Computed values

NiIrHf2 in P4/mmm was studied in rSCAN, where its DOS near E_F (about ±0.2 eV) equals 0.754 states/eV per atom and its avg. Fermi velocity v_F equals 3.829 10⁵ m/s.

BiLiO2 in P4mm was studied in DFT-LDA, where its heat of formation equals -1.66 eV per atom.

Within PET-MAD-S 1.6 (machine-learned potential), γ-In2Se3 is found to have an average volume per atom of 29.6 Å³/atom. As measured, it has a volume of 28.22 Å³/atom (diffraction).

A sheet of GaS (+1.5% uniaxial strain in its plane, at right angles to a shortest lattice vector, other dimensions held) was studied in GGA-PBEsol, where its ΔE vs. the undeformed cell equals 1.412 meV/atom and its uniaxial stress as force per unit width (positive for tension) equals 1.287 N/m.

Within r²SCAN, Ni4SiGe3 in Pm (+2% biaxial strain in the (001) plane) is found to have a DOS near E_F (about ±0.2 eV) of 0.272 states/eV per atom, a ΔE vs. the undeformed cell of 7.815 meV/atom and an average in-plane stress (σ_xx + σ_yy)/2 (tensile > 0) of 4.712 GPa.

Within PET-OMat-S (machine-learned potential), VP2O7 in P21/c is found to have an average volume per atom of 13.5 Å³/atom. Measurements on VP2O7 (P21) find a volume of 12.38 Å³/atom (diffraction).

Within PET-OMat-S (machine-learned potential), Zn2MgCdSe4 in P-42m (+0.8% (110) biaxial strain) is found to have an average volume per atom of 26.2 Å³/atom.

Within GGA-PBEsol, NiWSi in Amm2 (pressurized to 12 GPa) is found to have an average volume per atom of 11.7 Å³/atom.

Within GGA-PBE, SnTiO4 in Pnc2 is found to have a mass density of 5.546 g/cc, a mean nearest-neighbour distance of 1.928 angstrom, a lattice parameter a of 5.105 angstrom, a cell parameter along the b axis of 4.700 angstrom, a c-axis length of 5.755 angstrom and a mean Sn-site bond distance (CN = 7) of 2.257 angstrom.

Ti3HfSi4 in Pmmm was studied in GGA-PBEsol, where its lattice parameter a equals 3.662 angstrom, its cell parameter along the b axis equals 4.267 angstrom, its c-axis length equals 7.610 angstrom, its mass density equals 6.066 g/cc and its mean nearest-neighbour distance equals 2.621 angstrom.

beta-ZnNi in Pm-3m (under uniaxial strain of -3.6% in the [001] direction, other dimensions fixed) was studied in GGA-PBEsol (remark: doubtful), where its ΔE vs. the undeformed cell equals 9.070 meV/atom.

A 2D sheet of Sn3S4Se2 (in-plane ε_xx = ε_yy = +1.5%) was studied in GGA-PBEsol (remark: doubtful), where its electron affinity equals 5.20 eV.